Computed values

* AlZnMg₆ (space group P4/mmm): PBEsol formation energy 0.00 eV/atom
* Hg₆PbZnS₈ (space group Pm): HSE06 (remark: doubtful: it includes the strain energy of another functional's geometry) formation energy -0.29 eV/atom
* ordered Hg₀.₂Mg₀.₈S₀.₆Se₀.₄ (space group Imm2): SCAN (remark: doubtful: it includes the strain energy of another functional's geometry) formation energy -1.27 eV/atom
* Ru₂ScAs₂ (space group I4/mmm): PET-MAD-S 1.6 (machine-learned potential) formation energy -0.68 eV/atom
* TaCo (space group Pmma): HSE06 formation energy 0.21 eV/atom
* Ni₈Ir (space group I4/mmm): AM05 (remark: doubtful: it includes the strain energy of another functional's geometry) formation energy 0.02 eV/atom
* orthorhombic cadmium titanate (space group Pnma): PBEsol formation energy -2.34 eV/atom [observed: CdTiO3 (phase not stated): formation enthalpy -1231.8 kJ/mol (298 K)]
* Mg2Pb3S3Se2 (space group Imm2): HSE06 formation energy -0.86 eV/atom
* CdBeSi₂As₄ (space group I4̄): MACE-MPA-0 (machine-learned potential) formation energy -0.13 eV/atom
* Hg₆PbZnSe₈ (space group Pm): HSE06 (remark: doubtful: it includes the strain energy of another functional's geometry) formation energy -0.36 eV/atom
* KRuO3 (space group Pm-3m): mBEEF (remark: doubtful: it includes the strain energy of another functional's geometry) formation energy -1.31 eV/atom
* FeCaSrRaSe₆ (space group F4̄3m): PBEsol formation energy -1.03 eV/atom
* U3Si2C2 (space group I4/mmm): r²SCAN (remark: doubtful: it includes the strain energy of another functional's geometry) formation energy -0.39 eV/atom
* Na₂KP (space group R3m): r²SCAN formation energy -0.39 eV/atom
* BaCuBiS3 (space group P21/m): r²SCAN formation energy -1.09 eV/atom
* HfZr3S6Se2 (space group P3m1): HSE06 (remark: doubtful: it includes the strain energy of another functional's geometry) formation energy -1.68 eV/atom
* MgK₄AsP (space group R3m): LDA (remark: doubtful: it includes the strain energy of another functional's geometry) formation energy -0.39 eV/atom
* C₂Cl₆Br₅SeTa (space group Cmc2₁): MS1 (remark: doubtful: it includes the strain energy of another functional's geometry) formation energy -0.40 eV/atom
* Zr₄VS₆Se₄ (space group P3m1): rVV10 formation energy -1.38 eV/atom
* HfSrF₆ (space group R3̄): r²SCAN formation energy -4.12 eV/atom
* cubic lanthanum ferrite: r²SCAN formation energy -2.67 eV/atom [observed: LaFeO3 (Pnma): formation enthalpy -1374 kJ/mol (298 K)]
* CrSrF₄ (space group I4/mcm), FM state: LAK (remark: doubtful: it includes the strain energy of another functional's geometry) formation energy -3.65 eV/atom
* ZrCaSi₂O₇ (space group C2): r²SCAN formation energy -3.39 eV/atom
* NaGaHfTe4 (space group Cm): PBEsol formation energy -0.57 eV/atom
* Sn₂AuNi₂ (space group P3m1): rSCAN (remark: doubtful: it includes the strain energy of another functional's geometry) formation energy -0.18 eV/atom
* NbW2MoSe8 (space group P3m1): r²SCAN+rVV10 formation energy -0.73 eV/atom
* ordered ScTa₀.₅Nb₀.₅O₄ (space group P2): SCAN (remark: doubtful: it includes the strain energy of another functional's geometry) formation energy -3.48 eV/atom
* Al5SeS4 (space group Immm): HSE06 formation energy -0.51 eV/atom
* Pb2SeS (space group P-4m2): PBEsol formation energy -0.29 eV/atom
* Al₃Ga₂BN₆ (space group R3): PBEsol formation energy -1.06 eV/atom
* Pt3AgCu4 (space group P2/m): r²SCAN (remark: doubtful: it includes the strain energy of another functional's geometry) formation energy -0.10 eV/atom
* MoTaSi₃C₅ (space group P3m1): SCAN+rVV10 formation energy 0.00 eV/atom